First-principles data

HISS run on NiSi2 (Fm-3m), under biaxial strain of -0.75% in the (110) plane finished: calculated band gap = 0.00 eV
HSE06 hybrid DFT run on SrAu (R-3m) finished: calculated band gap = 0.00 eV
HSE06 hybrid DFT run on NaAuO2 (C2/m) finished: calculated band gap = 3.01 eV
HSE06 hybrid DFT run on Cd2SSe (Pmn2_1) finished: calculated band gap = 1.73 eV
r2SCAN meta-GGA run on AgCu2AsTe4 (I-42m), under biaxial strain of +1.6% in the (001) plane, other dimensions fixed finished: calculated band gap = 0.00 eV
rMS-RPBEl run on L12 TaIr3 (Pm-3m), at 6 GPa finished: calculated band gap = 0.00 eV
B3LYP+SOC run on BaAl2O4 (P6322) finished: calculated band gap = 5.89 eV; vs expt.: BaAl2O4 (P63): band gap = 5.8 eV (approximate)
HSE06+D3(BJ) run on SnSbSe3 (R-3) finished: calculated band gap = 0.00 eV
HLE16 run on NaBa2TaO5 (Immm) finished: calculated band gap = 3.40 eV
HSE06 hybrid DFT run on ScInN2 (P-4m2), -1.5% uniaxial strain along [001] finished: calculated band gap = 2.35 eV
DFT-LDA run on BaSeSO6 (R3), -0.8% biaxial strain in the (0001) plane finished: calculated band gap = 3.91 eV
DFT (PBEsol) run on Sr2CdH6 (Fm-3m), on the lattice of Ba2CdH6 finished: calculated band gap = 0.99 eV
B3LYP run on wolframite-type GaTaO4 (P2/c), under biaxial strain of +1.2% in the (001) plane finished: calculated band gap = 5.36 eV; vs expt.: unstrained GaTaO4 (P2/c): band gap = 4.61 eV (powder, diffuse reflectance)
HSE06 hybrid DFT run on CsSrH2F (P4/mmm) finished: calculated band gap = 3.77 eV
HSE06 hybrid DFT run on SiSH2 (Cm) finished: calculated band gap = 2.76 eV
AM05 run on YSc5Se3S3 (Cm) finished: calculated band gap = 0.00 eV